Simulation summary

compound	symmetry	system	functional	remark	result	observed
TiPt2	Immm	-	MEAM (force field)	-	volume 15.5 Å³ per atom	-
Zr2O	Pnnm	(001) surface, 9.6 Å film	r2SCAN meta-GGA	-	density of states within about 0.2 eV of the Fermi level 0.736 states/eV per atom	-
tetragonal Fr2AsCl5	I4mm	point defect Te_Cl (site 2 of 2), site fraction 1/20	GGA-PBEsol	-	net spin moment of the cell 1 μB; largest spin moment on one atom 0.470 μB	-
trigonal W4STe7	P3m1	point defect S_Te^{×} (site 1 of 7), 36-atom cell, μ_i = μ_i(pure element)	GGA-PBEsol	doubtful: it includes the strain energy of another functional's geometry	defect formation energy -1.43 eV	-
tetragonal HfGeS (100)	P4/nmm	film 9.0 angstroms in thickness	PET-OMAD-S (machine-learned potential)	-	surface energy 1.33 J/m²	-
tetragonal VNa2KSe4 (100)	I-42m	film 11.2 angstroms in thickness	r2SCAN meta-GGA	-	calculated band gap 1.22 eV	-
trigonal GeGaSbSe	P3m1	nanosheet, 1 ML	DFT-LDA	-	energy of formation -0.16 eV per atom	-
chalcopyrite CdSnP2	I-42d	Rh substituting for Cd, 1 in 8	DFT-LDA	doubtful: it includes the strain energy of another functional's geometry	substitution energy 0.19 eV	-
ZrFe3B2	P6/mmm	-	MACE-MPA-0 (machine-learned potential)	-	elastic constant C44 184.1 GPa; Poisson's ratio (Hill average) 0.273; longitudinal speed of sound in a polycrystal 7.461 km/s; transverse speed of sound in a polycrystal 4.171 km/s; elastic Debye temperature 627.9 K	-
orthorhombic CdPb3SeTe3 (010)	Amm2	film 17.6 angstroms in thickness	HSE06 hybrid DFT	-	surface energy 0.32 J/m²	-
monoclinic Sn2Sr3BaO8	Cm	-	rigid-ion Morse (force field)	doubtful	shear modulus (Hill average) 54.14 GPa; Young's modulus (Hill average) 139.1 GPa; highest zone-centre vibration of the computed cell 853.3 cm⁻¹; energy of mixing from Sr2SnO4 and Ba2SnO4 in the Cmce structure 6.590 meV/atom; Poisson's ratio (Hill average) 0.284; longitudinal speed of sound in a polycrystal 5.514 km/s	-
cubic GaCoRhMn (110)	F-43m	film 8.2 angstroms in thickness	HSE06 hybrid DFT	-	calculated band gap 0.00 eV	-
tetragonal Zn2Pd3Ti (101)	P4/mmm	film 11.0 angstroms in thickness	BEEF-vdW	-	work function 4.44 eV	-
Cs4Cu2SbBi	Amm2	neutral Sb-on-Bi antisite, 32-atom cell	HSE06 hybrid DFT	-	calculated widest gap near the Fermi level 1.607 eV; calculated gap between filled and empty levels 1.607 eV	-
calcite-type ScBO3	-	-	SCAN+rVV10	-	volume 10.0 Å³ per atom	volume 9.93 Å³/atom (diffraction)
tetragonal Al3Co2	I4/mmm	point defect Vac_Co^{×}, 25 atoms/cell	rMS-RPBEl	-	density of states within about 0.4 eV of the Fermi level 0.302 states/eV per atom; spin polarisation near the Fermi level 24.85 %; net spin moment of the cell 2.82 μB; largest spin moment on one atom 0.778 μB	-
monoclinic AlGaIn2Se6 (001)	C2/c	film 10.5 angstroms in thickness	DFT-LDA	doubtful: it includes the strain energy of another functional's geometry	surface energy 0.43 J/m²	-
monoclinic Zn4Ba2Si3GeO14	Pm	-	MACE-MPA-0 (machine-learned potential)	-	shear modulus (Hill average) 29.24 GPa; Young's modulus (Hill average) 78.88 GPa; highest zone-centre vibration of the computed cell 958.7 cm⁻¹; energy of mixing from BaZn2Si2O7 and BaZn2Ge2O7 in the Cmcm structure 1.007 meV/atom; Poisson's ratio (Hill average) 0.349; longitudinal speed of sound in a polycrystal 5.437 km/s	-
orthorhombic MnCsO4 (001)	Pnma	film 4.0 angstroms in thickness	HSE06 hybrid DFT	-	mean distance to the nearest neighbour 1.833 Å; distance between the film's outermost nuclei 2.385 Å; shortest distance between two atoms 1.577 Å	-
cubic InAu2Th (110)	Fm-3m	film 5.0 angstroms in thickness	GGA-PBEsol	-	work function 3.96 eV	-
trigonal Al3NiCoRh (11-20)	P3m1	film 4.1 angstroms in thickness	r2SCAN meta-GGA	doubtful	work function 4.86 eV	-
orthorhombic Ga5P2AsSb2	Imm2	-	HSE06 hybrid DFT	-	volume 24.1 Å³ per atom	-
rhombohedral GeS (11-20)	R3m	film 9.4 angstroms in thickness	GGA-PBEsol	-	ionization potential 4.69 eV	GeS (orthorhombic layered, Pnma): ionisation energy 5.74 eV (XPS)
rhombohedral ZrNa2Cl6	R-3	-	rVV10	-	bulk modulus 16 GPa	-
trigonal CoOsBaO6	P312	-	GGA-PBEsol	-	lowest optical phonon at the zone centre (negative if imaginary) 85.60 cm⁻¹	-
hexagonal CoMnGe	P-62m	-	GGA-PBEsol	-	bulk modulus 172 GPa	-
monoclinic Ga3B5N4As4	Cm	point defect As_B^{×} (site 1 of 5), 32-atom cell, μ_i = μ_i(pure element)	GGA-PBEsol	doubtful	defect formation energy 3.89 eV	-
V12AsP3	Fm-3	-	r2SCAN meta-GGA	-	volume 12.4 Å³ per atom	-
hexagonal MgCa5	P-62m	point defect Vac_Ca^{×} (next to 9 Ca and 3 Mg), 36 atoms/cell	r2SCAN meta-GGA	-	density of states within about 0.4 eV of the Fermi level 1.019 states/eV per atom	-
monoclinic Cu3Pd2Y2 (100)	C2/m	film 8.9 angstroms in thickness	PBEsol+DMFT	-	largest lasting moment of a d shell in the paramagnet 0.010 μB; largest instantaneous moment of a d shell 0.637 μB; mass enhancement of the quasiparticles 1.001	-
triclinic HgCs	P-1	-	HSE06 hybrid DFT	-	density of states within about 0.4 eV of the Fermi level 0.610 states/eV per atom	-
orthorhombic AlAg	Pmmn	-	r2SCAN meta-GGA	-	lattice constant a 2.901 Å; lattice constant b 4.718 Å; lattice constant c 4.760 Å	-